Calculated properties

OFR2 run on BaCaO2 [No. 123] finished: formation energy per atom = -2.66 eV atom⁻¹
BEEF-vdW run on Mn2Ge [No. 194], ferromagnetic finished: N(E) within ~0.4 eV of E_F = 0.909 states/eV per atom, spin polarization P close to the Fermi level = -16.74 %, maximum atom-resolved spin moment = 2.587 Bohr magnetons
r2SCAN run on Cs2PbZn2S4 [No. 12] finished: calculated lowest direct band-gap energy E_dir = 2.174 eV
HSE06 run on Mg2MnTeO6 [No. 1], FM configuration finished: magnetization M = 0.50 Bohr magnetons per atom
PBEsol run on ZrRuFeSn [No. 131] finished: volume = 15.6 Å³ per atom
WC run on Fe7InN2 [No. 123] finished: formation energy per atom = -0.13 eV atom⁻¹
PET-OMAD-S (machine-learned potential) run on MgHg3Se4 [No. 12] finished: volume = 23.2 Å³ per atom
r2SCAN run on Hg2Zn3S5 [No. 160], uniaxial ε_[1-100] = -3%, ε_⊥ = 0 finished: strain energy per atom = 6.316 meV atom⁻¹, uniaxial stress σ (positive in tension) = -2.971 GPa
PET-MAD-S 1.6 (machine-learned potential) run on RbMgAuTe2 [Cmme] finished: bulk elastic modulus = 18 GPa
r2SCAN run on Mg2KAlTe4 [No. 121] finished: m_e* = 0.22 m₀
PBEsol run on Sc2TeS [No. 123] finished: softest optical mode frequency at q = 0 (negative if unstable) = -82.88 cm^-1
TASK run on C6H4BCl3N2Se [C2/m], at 1.5 GPa finished: m_e* = 2.61 m₀
LDA run on Mn2FeIr2CoGa2 [No. 115] finished: N(E) within ~0.2 eV of E_F = 0.770 states/eV per atom, spin polarization P close to the Fermi level = 90.76 %, maximum atom-resolved spin moment = 2.707 Bohr magnetons
HSE06+D3 run on C5H4N2O3S2 [No. 2], at 2 GPa finished: first-shell N bond distance (max.) = 1.023 Å, relative change in volume ΔV/V_0 = -9.440 %
LDA+U run on NiTa2O6 [No. 65] (remark: not the ground state) finished: maximum atom-resolved spin moment = 1.770 Bohr magnetons [experiment: NiTa2O6 (P42/mnm): ordered moment 1.93 μB (for Ni, at 2 K, by neutron diffraction, on a powder)]
r2SCAN run on TiO2(B) [C2/m], +1% uniaxial strain along [100], other dimensions held finished: m_e* = 2.16 m₀ [experiment: unstrained TiO2 (anatase, I41/amd): electron mass 1 m_e (smallest effective mass, slightly oxygen-deficient)]